IrSBr in Pmmn, #59 / r2SCAN+rVV10 / calculated smallest direct gap: 0.283 eV
CdHg<sub>3</sub>Zn<sub>4</sub>Te<sub>8</sub> in P3m1, #156 / r2SCANh / calculated smallest direct gap: 0.873 eV
In<sub>3</sub>AlP<sub>3</sub>As in Pmm2, #25, same cell size and shape as Ga<sub>3</sub>AlP<sub>3</sub>As / TASK / calculated smallest direct gap: 2.224 eV
Ga<sub>5</sub>PAs<sub>4</sub> in Imm2, #44, +3% equibiaxial strain in (001) / HSE06@PBE / calculated smallest direct gap: 0.978 eV; vs lab value: unstrained Ga5PAs4 (alloy, F-43m): band gap 1.62 eV (300 K)
C<sub>14</sub>H<sub>18</sub>Br<sub>2</sub>At<sub>2</sub>N<sub>2</sub> in P-1, #2, uniaxial [100] strain of -0.75% / hybrid DFT (HSE06) / calculated smallest direct gap: 3.555 eV
ZnPtF<sub>6</sub> in P-31c, #163 / hybrid DFT (HSE06) / calculated smallest direct gap: 4.338 eV
Ba<sub>3</sub>CaAg<sub>4</sub>Se<sub>2</sub>Te<sub>2</sub>F<sub>4</sub> in I4mm, #107 / r2SCAN0 / calculated smallest direct gap: 2.880 eV
Ag<sub>2</sub>InBr<sub>5</sub> in Cmcm, #63 / hybrid DFT (HSE06) / calculated smallest direct gap: 2.270 eV